Compound & Space group & Case & measured & Method & Result \\
\hline
iron palladium & No. 194 & +1% isotropic strain within the (0001) plane & - & MEAM (force field) & E_strained − E_unstrained 2.455 meV atom⁻¹; average in-plane stress (tensile positive) 2.799 GPa \\
Ge3C & No. 12 & - & - & LDA & density of states within about 0.2 eV of the Fermi energy 0.074 states/eV per atom \\
Sb4SeTe5 & - & freestanding sheet & - & PBE0@PBE & ionization potential 5.49 eV \\
InGaN2 & No. 115 & - & In0.5Ga0.5N (alloy, wurtzite, P63mc): band gap = 1.75 eV (film, 295 K, optical absorption) & LDA & calculated bandgap energy 0.45 eV \\
InAlN2 & P3m1 & on the lattice of InGaN2 & - & PBEsol & average electron effective mass 0.13 m₀ \\
Cu2ZnGeTe4 & No. 121 & +3% strain applied along the [001] axis & unstrained Cu2ZnGeTe4 (stannite, I-42m): density = 6.067 g/cm³ (300 K, X-ray); unstrained Cu2ZnGeTe4 (I-42m): a = 5.999, c = 11.918 Å (powder X-ray diffraction) & PBEsol & cell parameter a 5.925 Å; c 12.21 Å; D_calc 6.009 g/cm3; average distance from each atom to its closest neighbor 2.564 Å; minimum first-shell distance around Te 2.535 Å; maximum first-shell bond length around tellurium 2.653 Å \\
NbSi4C3Ge2 & No. 156 & under 6 GPa pressure & - & WC & density of states within about 0.2 eV of the Fermi energy 0.364 states/eV per atom \\
RhPtAl2 & No. 123 & - & - & MACE-MPA-0 (machine-learned potential) & lowest zone-center optical phonon frequency (negative if imaginary) 78.51 cm⁻¹ \\